SnFeMnNb (space group F-43m) by HSE06 → atomic volume 14.0 Å³/atom
Ti3Mg2 (space group R-3m) by r2SCAN+D3(BJ) → atomic volume 18.4 Å³/atom
alpha-SnO (space group P4/nmm), -3% uniaxial strain along [110] by rVV10 → atomic volume 18.4 Å³/atom; vs observed: unstrained SnO (P4/nmm): volume 17.46 Å³/atom (diffraction)
AlGa2NAs2 (space group Cm) by SOGGA11 → atomic volume 18.2 Å³/atom
Hg2Cd2SeS3 (space group C2) by Stillinger-Weber (force field) → atomic volume 25.7 Å³/atom
AgLiSe (space group Cmme) by HSE06 → atomic volume 22.2 Å³/atom
Bi3SbSe2Te4 (space group R3m), -0.75% uniaxial strain along [1-100] by r2SCAN+D3(BJ) → atomic volume 32.2 Å³/atom
SnHgAg2S3Te (space group Cm) by r2SCAN → atomic volume 26.6 Å³/atom
In3Pd2Rh (space group P4/mmm) by PBEsol → atomic volume 16.8 Å³/atom
Co7Al (space group Fm-3m), +0.75% uniaxial strain along [001] by PBEsol → atomic volume 10.7 Å³/atom
WMoSn (space group I4/mmm), at 3 GPa by AM05 → atomic volume 17.9 Å³/atom
Au2RbCsO4 (space group Amm2) by r2SCAN → atomic volume 23.3 Å³/atom
AuBS2 (space group I-42d) by vdW-DF2 → atomic volume 17.6 Å³/atom
V2H (space group I41/amd) by PBEsol → atomic volume 9.3 Å³/atom
BiFeLa3 (space group R3m), -2% (0001) biaxial strain by PBEsol → atomic volume 27.3 Å³/atom
TiNbO4 (space group I-4m2) by r2SCAN-L → atomic volume 12.4 Å³/atom